Computed values

## cubic IrMoTaMn (space group F-43m, cubic)
DFT (r2SCAN) results
remark: doubtful
atomic volume: 15.3 Å³/atom

## orthorhombic VTi3N4 (space group Cmmm, orthorhombic), (001)-plane biaxial strain: -1.5%
DFT (PBEsol) results
atomic volume: 8.9 Å³/atom

## trigonal Te (space group P3_121, trigonal)
hybrid DFT (HSE06) results
atomic volume: 36.3 Å³/atom
lab value: volume 33.77 Å³/atom (diffraction)

## trigonal Pt2SnS4Se2 (space group P3m1, trigonal), (0001)-plane biaxial strain: -0.75%
r2SCAN+D3(BJ) results
atomic volume: 20.8 Å³/atom

## rhombohedral Zn2HgBa (space group R3m, rhombohedral)
vdW-DF-cx results
atomic volume: 25.4 Å³/atom

## BaMg2AgSi (space group I4mm), +1% biaxial strain in the (001) plane
DFT (PBEsol) results
atomic volume: 24.6 Å³/atom

## trigonal Bi2Ga2Au5Co (space group P3m1, trigonal)
MACE-MPA-0 (machine-learned potential) results
atomic volume: 21.6 Å³/atom

## BaSrMnO4 (space group I4mm)
MACE-MPA-0 (machine-learned potential) results
atomic volume: 14.6 Å³/atom

## cubic SnSc3 (space group Pm-3m, cubic)
DFT (r2SCAN) results
atomic volume: 23.0 Å³/atom

## Nb7Mo (space group P4/mmm), +0.75% biaxial strain in the (110) plane
GFN1-xTB (tight binding) results
atomic volume: 18.7 Å³/atom

## trigonal Ga2B2N3P (space group P3m1, trigonal)
rev-vdW-DF2 results
atomic volume: 12.2 Å³/atom

## GaAlPAs (space group Pmm2), at 6 GPa
GFN1-xTB (tight binding) results
atomic volume: 20.6 Å³/atom

## hexagonal Mn3GeN2 (space group P6_3/mmc, hexagonal)
DFT (r2SCAN) results
atomic volume: 11.4 Å³/atom

## tetragonal Co2MoCrTi4 (space group P4/mmm, tetragonal)
DFT (PBEsol) results
atomic volume: 13.5 Å³/atom

## rhombohedral Zn2PdMg4 (space group R-3m, rhombohedral)
PET-OMat-S (machine-learned potential) results
atomic volume: 19.0 Å³/atom

## trigonal AlInPAs (space group P3m1, trigonal), -1.5% uniaxial deformation along [1-100]
DFT (r2SCAN) results
atomic volume: 24.0 Å³/atom

## hexagonal BiAlBa6Sb (space group P-6, hexagonal)
SevenNet-0 (machine-learned potential) results
remark: doubtful: it relaxed to a cell whose proportions differ from the given one's by over 8%
atomic volume: 43.8 Å³/atom

## monoclinic ZrNaPO5 (space group C2/c, monoclinic), (001)-plane biaxial strain: +3.6%
GAM results
atomic volume: 13.9 Å³/atom

## orthorhombic AgMg2F5 (space group Cmcm, orthorhombic)
hybrid DFT (HSE06) results
atomic volume: 12.7 Å³/atom

## rhombohedral AgCo3TaTi (space group R3m, rhombohedral)
PET-OMat-S (machine-learned potential) results
atomic volume: 13.9 Å³/atom

## C12H14Cl4N4O2Pt (space group P-1), at 1.5 GPa
r2SCAN+D3(BJ) results
atomic volume: 10.1 Å³/atom
lab value: C12H14Cl4N4O2Pt (P-1) at ambient pressure: volume 11.25 Å³/atom (173 K, diffraction)

## orthorhombic InB7N8 (space group Imm2, orthorhombic)
r2SCAN+D3(BJ) results
atomic volume: 10.3 Å³/atom

## trigonal Cd4S2SeTe (space group P3m1, trigonal)
DFT (r2SCAN) results
atomic volume: 28.6 Å³/atom

## triclinic C10H5ClF2As2OS (space group P-1, triclinic)
r2SCAN+D3(BJ) results
atomic volume: 13.7 Å³/atom

## trigonal Ag3Pt4Ir (space group P3m1, trigonal)
DFT (PBEsol) results
atomic volume: 15.4 Å³/atom

## PtTiNb2S8 (space group P3m1), at 1.5 GPa
r2SCAN+D3(BJ) results
atomic volume: 18.6 Å³/atom

## monoclinic Ga8Ni3CoSc4 (space group Cm, monoclinic)
r2SCAN+rVV10 results
atomic volume: 15.1 Å³/atom

## monoclinic In4B2N4AsP (space group Cm, monoclinic)
DFT (r2SCAN) results
atomic volume: 14.6 Å³/atom

## monoclinic Sn2TiWSe8 (space group C2/m, monoclinic), (001)-plane biaxial strain: +1%
DFT (r2SCAN) results
atomic volume: 26.1 Å³/atom

## rhombohedral Cd7S5SeTe (space group R3m, rhombohedral), at p = 3 GPa
DFT (r2SCAN) results
atomic volume: 21.0 Å³/atom

## rhombohedral Ag6Au (space group R-3m, rhombohedral), at p = 10 GPa
GFN1-xTB (tight binding) results
atomic volume: 17.8 Å³/atom

## As3N5 (space group C2/c)
hybrid DFT (HSE06) results
atomic volume: 15.2 Å³/atom